| Compound | Symmetry | Case | Functional | Volume [Å³/atom] | experiment |
|---|---|---|---|---|---|
| In2AlP3 | I-4m2 | - | DFT-LDA | 23 | - |
| bct Sn | I4/mmm | - | PET-OMat-S (machine-learned potential) | 28 | volume 29.51 Å³/atom (diffraction) |
| B1 magnesium selenide | - | - | PET-OMAD-S (machine-learned potential) | 20 | - |
| ScAlN2 | P-4m2 | - | PET-OMAD-S (machine-learned potential) | 12 | - |
| B2 CuSc | Pm-3m | - | DFT-LDA | 16 | volume 17.26 Å³/atom (diffraction) |
| cubic Sr$_4$Cl$_7$F | P-43m | - | DFT (PBEsol) | 26 | - |
| tetragonal InAl$_2$P$_2$As | I-4m2 | -3% biaxial strain in the (001) plane | DFT (PBEsol) | 22 | - |
| hexagonal TaVN$_2$ | P-6m2 | - | PET-OMat-S (machine-learned potential) | 10 | - |
| Al | Fm-3m | at 5 GPa | PBE+D4 | 15 | Al (Fm-3m) at ambient pressure: volume 16.41 Å³/atom (diffraction) |
| spinel zinc aluminum selenide | - | - | DFT-LDA | 21 | ZnAl2Se4 (I-4): volume 23.58 Å³/atom (diffraction) |
| half-Heusler yttrium platinum antimonide | - | at 1 GPa | DFT-LDA | 22 | YPtSb (F-43m) at ambient pressure: volume 23.05 Å³/atom (diffraction) |
| vacancy-ordered double perovskite Rb$_2$WCl$_6$ | Fm-3m | - | DFT-LDA | 23 | volume 27.42 Å³/atom (293 K, diffraction) |
| cubic magnesium silicide | - | -1.6% biaxial strain in the (001) plane | PET-MAD-S 1.6+D3(BJ) (machine-learned potential) | 20 | unstrained Mg2Si (Fm-3m): volume 21.34 Å³/atom (diffraction) |
| trigonal TaSiN$_2$ | P3m1 | - | DFT (PBEsol) | 11 | - |
| cubic aurous sulfide | Pn-3m | -1% biaxial strain in the (001) plane | r2SCAN meta-GGA | 24 | unstrained Au2S (Pn-3m): volume 21.09 Å³/atom (diffraction) |
| tetragonal KTcS$_4$ | I4$_1$/a | - | DFT (PBEsol) | 27 | - |
| stishovite (SiO2) | P42/mnm | -1% uniaxial strain along [110] | PBEsol+D3(BJ) | 8 | unstrained SiO2 (P42/mnm): volume 7.76 Å³/atom (diffraction) |
| tetragonal GaAl$_3$N$_4$ | I-42m | -1.5% biaxial strain in the (100) plane | DFT (PBE) | 11 | - |
| 2H-SiGe | - | - | rSCAN | 21 | - |
| delafossite LaCuO$_2$ | - | - | DFT (PBEsol) | 18 | volume 18.10 Å³/atom (diffraction) |
| orthorhombic zinc(II) oxide | Cmc2$_1$ | - | DFT (PBEsol) | 12 | ZnO (P63mc): volume 11.90 Å³/atom (293 K, diffraction) |
| cubic boron arsenide | - | - | DFT-LDA | 13 | volume 13.63 Å³/atom (diffraction) |
| simple cubic Bi | Pm-3m | - | DFT (PBE) | 35 | Bi (R-3m): volume 35.38 Å³/atom (diffraction) |
| 2H-aluminum nitride | - | -0.5% biaxial strain in the (10-10) plane | PBE+D3(BJ) | 10 | unstrained AlN (P63mc): volume 10.43 Å³/atom (diffraction) |
| alpha-chromium metal | - | - | DFT (PBEsol) | 11 | volume 11.99 Å³/atom (diffraction) |
| B1 lithium chloride | - | - | r2SCAN+D3(BJ) | 16 | volume 17.00 Å³/atom (diffraction) |
| tetragonal Pt$_3$Ga | I4/mcm | - | DFT (PBEsol) | 15 | Pt3Ga (P4/mbm): volume 14.76 Å³/atom (diffraction) |
| trigonal NbVSi | P3m1 | - | PET-OMAD-S (machine-learned potential) | 16 | - |
| half-Heusler titanium nickel tin | - | at 5 GPa | MS2 | 16 | TiNiSn (F-43m) at ambient pressure: volume 17.47 Å³/atom (diffraction) |
| PtCuAl2 | P3m1 | - | PET-MAD-S 1.6 (machine-learned potential) | 15 | - |
| fluorite-type LuH2 | Fm-3m | at 4 GPa | DFT (PBEsol) | 10 | LuH2 (Fm-3m) at ambient pressure: volume 10.62 Å³/atom (diffraction) |
| w-boron nitride | - | - | revPBE+D3(BJ) | 6 | BN (F-43m): volume 5.91 Å³/atom (diffraction) |